{"compound": "WSTe", "system": "sheet", "method": "HSE06@PBE", "calculated bandgap [eV]": 1.8}
{"compound": "wurtzite InSb", "system": "(10-10) face, 15.7 Å slab", "method": "DFT-LDA", "calculated bandgap [eV]": 0.4, "lab value": "bulk InSb (ZnS type, F-43m): band gap = 0.17 eV (298 K)"}
{"compound": "Ta6C2N", "space_group": "P312", "method": "DFT (PBE)", "calculated bandgap [eV]": 0.0}
{"compound": "TaMo2", "space_group": "Fmmm, no. 69", "system": "(100) face, 4.8 Å slab", "method": "r2SCAN meta-GGA", "calculated bandgap [eV]": 0.0}
{"compound": "PbSnI6", "space_group": "R3, no. 146", "method": "optB88-vdW", "calculated bandgap [eV]": 0.6}
{"compound": "InN", "system": "(10-10) face, 12.4 Å slab", "method": "HSE06 hybrid DFT", "calculated bandgap [eV]": 0.8, "lab value": "bulk InN (P63mc): band gap = 0.7 eV (photoluminescence)"}
{"compound": "GaAl3N4", "space_group": "Pm", "method": "HSE06 hybrid DFT", "calculated bandgap [eV]": 4.7, "lab value": "Al0.75Ga0.25N (alloy, wurtzite, P63mc): band gap = 5.25 eV (film, 300 K, deep-UV photoluminescence)"}
{"compound": "LaI3", "space_group": "R-3, no. 148", "method": "rev-vdW-DF2", "calculated bandgap [eV]": 2.8, "lab value": "LaI3 (Cmcm): band gap = 3.3 eV"}
{"compound": "ScN", "system": "(001) film, ~14 Å thick", "method": "HSE03", "calculated bandgap [eV]": 0.8}
{"compound": "TiMoN2", "space_group": "P-3m1, no. 164", "method": "DFT (PBE)", "calculated bandgap [eV]": 0.0}
{"compound": "RuNi", "system": "(101) film, about 8 Å thick ({111} on the underlying cubic axes), with Ag for the outermost Ni", "method": "DFT-LDA", "calculated bandgap [eV]": 0.0}
{"compound": "YNbO4", "space_group": "P2/c", "method": "DFT (PBE)", "calculated bandgap [eV]": 3.3, "lab value": "YNbO4 (C2/c): band gap = 4.1 eV"}
{"compound": "Ga2AlP2As", "space_group": "I-4m2", "method": "HSE06@PBE", "calculated bandgap [eV]": 2.1}
{"compound": "In2NCl", "space_group": "Pmn2_1, no. 31", "system": "sheet, 1L", "method": "HSE06@PBE", "calculated bandgap [eV]": 1.8}
{"compound": "2H-WS2", "space_group": "P6_3/mmc, no. 194", "method": "HSE06@PBE", "calculated bandgap [eV]": 1.5, "lab value": "band gap = 1.4 eV (bulk, indirect)"}
{"compound": "AgBiSCl2", "space_group": "Cmcm", "method": "PBEsol0", "calculated bandgap [eV]": 2.6}
{"compound": "AlGaF6", "space_group": "R-3, no. 148", "method": "GW (G0W0 from PBE)", "calculated bandgap [eV]": 10.2}
{"compound": "C", "space_group": "Fd-3m, no. 227", "method": "HSE03", "calculated bandgap [eV]": 5.1, "lab value": "band gap = 5.5 eV (diamond, bulk)"}
{"compound": "Ba3Zr2SnO9", "space_group": "Cmmm, no. 65", "method": "DFT (PBE)", "calculated bandgap [eV]": 3.6}
{"compound": "Si3N4", "system": "(0001) film, thickness of about 7 Å, with substitution of the outermost N by Sb", "method": "HSE06@PBE", "calculated bandgap [eV]": 2.4}
{"compound": "InGaS2", "space_group": "R3m, no. 160", "system": "sheet, thickness of 2 layers", "method": "HSE06@PBE", "calculated bandgap [eV]": 2.3}
{"compound": "Hf2SiGeO8", "space_group": "C222, no. 21", "method": "DFT (PBE)", "calculated bandgap [eV]": 3.3}
{"compound": "Ta2O5", "space_group": "Cmmm, no. 65", "system": "(010) face, 13.0 Å slab", "method": "HSE06@PBE", "calculated bandgap [eV]": 2.8, "lab value": "bulk Ta2O5 (phase not stated): band gap = 4.2 eV (300 K)"}
{"compound": "In", "space_group": "Im-3m, no. 229", "system": "(111) face, 5.5 Å slab", "method": "WC", "calculated bandgap [eV]": 0.0, "lab value": "bulk In (I4/mmm): band gap = 0 eV (a metal, no gap)"}
{"compound": "MgZnO2", "space_group": "Cmmm", "system": "(100) surface, 15.5 Å film", "method": "r2SCAN meta-GGA", "calculated bandgap [eV]": 0.0, "lab value": "Mg0.5Zn0.5O (alloy): band gap = 4.5 eV (film, metastable solid solution)"}
{"compound": "In2SbI", "space_group": "P6_3mc, no. 186", "system": "sheet, thickness of 2 layers", "method": "r²SCAN+D3(BJ)", "calculated bandgap [eV]": 0.5}
{"compound": "BaTe3", "space_group": "P-421m", "system": "(100) surface, 4.0 Å film", "method": "DFT (PBE)", "calculated bandgap [eV]": 0.5}
{"compound": "CaMg", "space_group": "Cmmm, no. 65", "system": "(100) face, 5.9 Å slab", "method": "DFT (PBE)", "calculated bandgap [eV]": 0.0}
{"compound": "BaCo2As2", "space_group": "I4/mmm, no. 139", "system": "(101) face, 11.1 Å slab", "method": "PW91", "calculated bandgap [eV]": 0.0, "lab value": "bulk BaCo2As2 (I4/mmm): band gap = 0 eV (a metal, no gap)"}
{"compound": "LaSi2TaO8", "space_group": "I-4m2", "system": "(100) surface, 3.4 Å film", "method": "DFT (PBE)", "calculated bandgap [eV]": 1.7}
{"compound": "t-HfO2", "system": "(100) face, 7.1 Å slab", "method": "DFT (PBEsol)", "calculated bandgap [eV]": 3.6, "lab value": "bulk HfO2 (phase not stated): band gap = 5.68 eV (approximate value)"}
{"compound": "Ca3NSb", "space_group": "Pm-3m", "method": "WC", "calculated bandgap [eV]": 0.4}